Calculated properties

[hybrid DFT (HSE06)] Ta2O5 (tantalum oxide) (C2/m, No. 12): atomic volume = 18.1 Å^3/atom [observed: Ta2O5 (Pmmm): volume 12.73 Å³/atom (diffraction)]
[DFT (r2SCAN)] intermetallic Ta3W2Ni4 (I4/mmm, No. 139): computed band-gap energy = 0.00 eV
[a fit to the RPA's screening (on r2SCAN's bands)] Li3Ca2PN4 (P21): screening wave vector = 1.35 Å⁻¹
[HSE06 with spin-orbit coupling where it matters, over all directions] MgO (Fm-3m): average electron effective mass = 0.36 m₀
[DFT (r2SCAN)] In4AlN5 (indium aluminum nitride) (P21, No. 4): total magnetic moment per atom = 0.00 μB/atom
[DFT (PBEsol)] V5Zn5CdLi6SbO24 (P1, No. 1): shear modulus = 19 GPa, Young's modulus of elasticity = 52 GPa
[a learned potential (on structures that it relaxed and DFT didn't)] Cu4Te5S (Pmmn, No. 59), ion: Cu, by: vacancy, directions: 1: MLIP migration energy for vacancy-mediated Cu diffusion along the most favorable pathway = 0.68 eV
[r2SCAN+rVV10] HgBa2Na2Po2Te (R-3m, No. 166): atomic volume = 36.1 Å^3/atom
[hybrid DFT (HSE06)] In2TeSe (R3m, No. 160): total magnetic moment per atom = 0.00 μB/atom
[hybrid DFT (HSE06)] SnGe2S3 (P21/m, No. 11): computed band-gap energy = 0.71 eV
[DFT (r2SCAN)] Al5Lu3O12 garnet: E_form = -3.56 eV per atom
[DFT (r2SCAN)] GdSn2TaV8O28 (P21/c) (remark: the magnetic order is undecided): total magnetic moment per atom = 0.17 μB/atom
[hybrid DFT (HSE06)] luzonite AlGa3As4: computed minimum direct band gap = 1.66 eV [observed: Ga0.75Al0.25As (alloy, F-43m): band gap 1.81 eV (film, 300 K, direct, reflectivity)]
[hybrid DFT (HSE06)] Cs2AuN3 (P4/mbm): computed minimum direct band gap = 3.29 eV
[hybrid DFT (HSE06)] Cu2WMoO8 (copper tungsten molybdenum oxide) (P1, No. 1): computed band-gap energy = 3.45 eV
[DFT (r2SCAN)] Cu3Se2 (copper selenide) (Imma, No. 74), (211) slab: specific surface energy = 0.44 J/m²
[DFT (r2SCAN)] Ag3HgRu4O12 (silver mercury ruthenium oxide) (R3m, No. 160): E_form = -0.79 eV per atom
[learned potential, on a structure that it relaxed and DFT didn't] intermetallic LiNi2Ga3(001) surface (P4/mmm, No. 123): H adsorption energy from a machine-learned potential (geometry optimized with that potential, not DFT) = -0.43 eV
[DFT (r2SCAN)] CuNiZrSc7Ge6 (P-1, No. 2): atomic volume = 18.7 Å^3/atom
[DFT (r2SCAN)] Zr5CTe3 (Pmm2, No. 25): density = 7.20 g/cm3, energy above the lowest-energy combination of other phases = 134 meV/atom, cohesive energy (E_coh) = 5.59 eV per atom, density of states at the Fermi level = 0.50 per eV per atom
[r2SCAN+rVV10] YSc2In3Se6 (yttrium scandium indium selenide) (P63/mcm, No. 193): E_form = -1.41 eV per atom
[DFT (r2SCAN)] Li9MoN5 (I-4): bulk modulus B = 72 GPa
[DFT (r2SCAN)] FeGaAlSe4 (iron gallium aluminum selenide) (I-4, No. 82): E_form = -0.72 eV per atom
[DD-r2SCANH] LiSmS2 (lithium samarium sulfide) (C2/m, No. 12) (remark: 4f levels left out): lowest direct band-to-band transition energy minus band gap in DD-r2SCANH = 0.08 eV
[DFT (r2SCAN)] PaSiSe (I4/mmm, No. 139): Wulff-shape surface energy Σγ_hkl A_hkl/ΣA_hkl = 0.72 J/m², Wulff area fraction of the main facet family = 57 %, flatness of the Wulff polyhedron = 2.78, elongation of the equilibrium crystal shape = 1, Wadell sphericity of the Wulff polyhedron = 0.77, 5 nm particle formation energy = -0.958 eV per atom
[r2SCAN+rVV10] NeSF6 (Cmcm, No. 63): E_form = -1.72 eV per atom
[r2SCAN+D4] Sc4Se3SCl4 (P2/c), (010) surface: specific surface energy = 0.10 J/m²
[DFT (r2SCAN)] LiSi8As3 (P21/m, No. 11): computed minimum direct band gap = 1.03 eV
[DFT (r2SCAN)] AgTaO3 (silver tantalum oxide) (R-3, No. 148): Wulff-shape surface energy Σγ_hkl A_hkl/ΣA_hkl = 0.61 J/m², Wulff area fraction of the main facet family = 30 %, flatness of the Wulff polyhedron = 1.85, elongation of the equilibrium crystal shape = 1, Wadell sphericity of the Wulff polyhedron = 0.89, 5 nm particle formation energy = -2.139 eV per atom
[DFT (r2SCAN)] Ga10Zn3Ge3P16 (P-43n, No. 218): atomic volume = 20.1 Å^3/atom
[r2SCAN+U] NiCuAsO4(101) surface (Cmcm, No. 63), on: cation: energy of adsorption of CO at a metal or metalloid ion site = -1.09 eV, energy of adsorption of H2O at a metal or metalloid ion site = -0.80 eV, adsorption energy difference (CO minus H2O) at a metal or metalloid cation site = -0.29 eV
[DFT (r2SCAN)] Cu3NbO4 (copper niobium oxide) (I-42m, No. 121), (101) slab (remark: perhaps lowered by a distortion): specific surface energy = 0.31 J/m²